Computed values

Ca7Cu16ZnS16 (C2), (100) surface / DFT (r2SCAN) / surface energy 0.73 J m-2
IrAsTe (P213) / r2SCAN+rVV10 / minimum anti-site pair energy 0.25 eV
triclinic Rb$_{24}$Pb$_7$AsF$_{48}$ (P1) / DFT (r2SCAN) / ρ$_{calc}$ 4.64 g/cm³ / energy relative to competing phases 54 meV atom⁻¹ / cohesive energy (E$_{coh}$) 3.72 eV atom⁻¹
monoclinic LuZr$_2$N$_3$ (C2/m) / DFT (r2SCAN) / ρ$_{calc}$ 8.94 g/cm³ / energy relative to competing phases 7 meV atom⁻¹ / cohesive energy (E$_{coh}$) 7.01 eV atom⁻¹ / total DOS at the Fermi energy 0.26 per eV per atom
tetragonal MnIr$_8$ (I4/mmm) / DFT (r2SCAN) / root-mean-square band velocity at E$_F$ 4.81 10⁵ m/s / ω$_p$,a 5.62 eV / b-axis plasma frequency 5.62 eV / c-axis plasma energy ħω_p 5.87 eV
rhombohedral CsSbF$_6$ (cesium hexafluoroantimonate) (R$\bar{3}$) / DD-r2SCANH with spin-orbit coupling / E$_g$^dir − E$_g$ (DD-r2SCANH) 0.12 eV
rhombohedral Y$_{15}$GaZr$_{16}$O$_{56}$ (R$\bar{3}$m) / hybrid DFT (HSE06) / theoretical energy band gap 4.12 eV
triclinic AgSn$_{12}$Si$_{16}$P$_3$ (P1) / DFT (r2SCAN) / ρ$_{calc}$ 4.30 g/cm³ / energy relative to competing phases 176 meV atom⁻¹ / cohesive energy (E$_{coh}$) 3.82 eV atom⁻¹
η-MgZn$_2$ (P6$_3$/mmc) / DFT (r2SCAN) / average volume per atom 16.0 A^3/atom [experimental value: volume 16.23 Å³/atom (diffraction)]
cubic potassium tantalate / r2SCANh / net spin moment 0.00 Bohr magnetons per atom
triclinic ZnC$_6$O$_3$NH$_{14}$Cl (P$\bar{1}$) / r2SCAN+rVV10 / average volume per atom 8.6 A^3/atom [experimental value: volume 8.90 Å³/atom (150 K, diffraction)]
tetragonal Cd$_2$SnGeAs$_4$ (I$\bar{4}$) / r2SCAN+rVV10 / elongation of the equilibrium morphology 1 / Wulff shape flatness 1.01 / area fraction of the dominant facet family in the Wulff shape 33 % / area-weighted mean surface energy from the Wulff construction 0.73 J m-2 / formation energy ΔE$_f$ for a 5 nm crystallite -0.004 eV atom⁻¹ / degree of sphericity of the equilibrium crystal habit 0.96
BaGdO2 (R-3m), (10-11) surface / r2SCAN+rVV10 / work function φ 2.52 eV
rhombohedral Zr$_3$Pd$_4$ (R$\bar{3}$) / DFT (r2SCAN) / ρ$_{calc}$ 9.19 g/cm³ / energy relative to competing phases 19 meV atom⁻¹ / cohesive energy (E$_{coh}$) 5.50 eV atom⁻¹ / total DOS at the Fermi energy 0.55 per eV per atom
Sc2MoO6 (P42/mnm) / hybrid DFT (HSE06) / theoretical energy band gap 3.16 eV
ScHf3N2 (P-3m1) / revTPSS / ΔE$_f$ -1.28 eV atom⁻¹
PrAgSn (P63mc) / DFT (r2SCAN) / bulk modulus B 71 GPa
monoclinic Mg$_2$Sn$_2$Sb$_3$P (C2), elements: metals / r2SCAN+rVV10 / minimum anti-site pair energy 0.64 eV
orthorhombic Ca$_4$PtGa$_3$ (Amm2) / DFT (r2SCAN) / ρ$_{calc}$ 4.60 g/cm³ / energy relative to competing phases 46 meV atom⁻¹ / cohesive energy (E$_{coh}$) 3.46 eV atom⁻¹ / total DOS at the Fermi energy 0.72 per eV per atom
rhombohedral Fe$_6$Co (R$\bar{3}$m) / r2SCAN+rVV10 / net spin moment 2.49 Bohr magnetons per atom
orthorhombic AlSiCN (100) (Pmn2$_1$) / DFT (r2SCAN) / surface energy 2.59 J m-2
cubic V$_6$SiSb (111) (Pm$\bar{3}$) / DFT (r2SCAN) / work function φ 4.02 eV
orthorhombic Y$_4$Sb$_3$Se (Cmmm) / DFT (r2SCAN) / ΔE$_f$ -1.57 eV atom⁻¹
CaPb7Ti12O32 (Cm) / HSE06+D3 / net spin moment 0.00 Bohr magnetons per atom
rhombohedral Zn$_2$ScSbO$_6$ (10$\bar{1}$4) (R3) / DFT (r2SCAN) / surface energy 1.42 J m-2
NiCrO4 (Cmcm) / DFT (r2SCAN) / max. atomic moment 1.57 Bohr magnetons / μ_0M_s 0.00 T / energy of the lowest non-ferromagnetic order relative to the ferromagnetic state -15 meV per magnetic atom
monoclinic molybdenum dioxide (10$\bar{2}$) (P2$_1$/c) / DFT (r2SCAN) / surface energy 1.77 J m-2
trigonal Ca$_3$Ga$_3$NbSi$_2$O$_{14}$ (CNGS) (P321) / hybrid DFT (HSE06) / theoretical lowest direct bandgap 5.51 eV / theoretical E$_g$^SOC 5.40 eV / ρ$_{calc}$ 4.10 g/cm³ / energy relative to competing phases -2 meV atom⁻¹ [experimental value: density 4.15 g/cm³ (langasite type, single crystal, 298 K)]
CuPt-type InGaP$_2$ / HSE06+D3 / average volume per atom 22.2 A^3/atom
pyrochlore lanthanum hafnate / DFT (r2SCAN) / r2SCAN-calculated ε$_{inf}$ 4.30
BaGdAgTe3 (Cmcm) / DFT (r2SCAN) / shear modulus G 17 GPa / elastic modulus 45 GPa
alpha-BaCaAlF$_7$ / a hybrid's calculation of manganese's light (HSE06 ΔSCF on r2SCAN+U's structure, scaled to measurement) / Mn²⁺ emission energy 2.328 eV